DFT results

Q: What does r²SCAN+SOC give for HgMg3S4 (R3m, No. 160)?
A: The calculated bandgap is 1.63 eV.

Task: estimate the HSE06 result for cubic Laves phase LaRu2.
Answer: calculated bandgap 0.00 eV
When it is measured, the band gap is 0 eV (a metal, no gap).